formula & symmetry & system & expt. & functional & remark & highest phonon wavenumber at q = 0 (without LO–TO splitting) [cm⁻¹] \\
\hline
KGeSb & P3m1, No. 156 & - & - & r2SCAN & without LO-TO splitting & 219 \\
β-HgCu2I4 & - & -1.5% uniaxial strain parallel to [001] & - & GFN1-xTB (tight binding) & without LO-TO splitting & 181 \\
GaZnY & P63mc, No. 186 & under an applied pressure of 4 GPa & - & HSE12 & without LO-TO splitting & 231 \\
Co3ZrB & Pm-3m, No. 221 & - & - & HSE06 & without LO-TO splitting & 673 \\
AlNiRuNb & I-4m2, No. 119 & under an applied pressure of 2 GPa & - & PBEsol & without LO-TO splitting & 345 \\
InGa3Sb3As & Cm & - & - & PET-OMAD-S (machine-learned potential) & without LO-TO splitting & 221 \\
hexagonal-diamond Ge & P63/mmc & +2.4% biaxial strain in the (11-20) plane & unstrained Ge (4-layer polytype, P63/mmc): highest zone-centre phonon = 299 cm⁻¹ (powder, Raman) & PBEsol & without LO-TO splitting & 279 \\
Fe2TiSi & Fm-3m, No. 225 & - & - & PBEsol & without LO-TO splitting & 350 \\